1. Cd2ZnS2Se (P3m1), Ga substituting for Zn, 1 in 4: GGA-PBE (remark: doubtful) net spin moment of the cell 0.109 μB, largest spin moment on one atom 0.030 μB
2. 1T-lithium titanium disulfide: PET-OMat-S (machine-learned potential) volume 15.9 Å³ per atom [measured: volume 16.03 Å³/atom (diffraction)]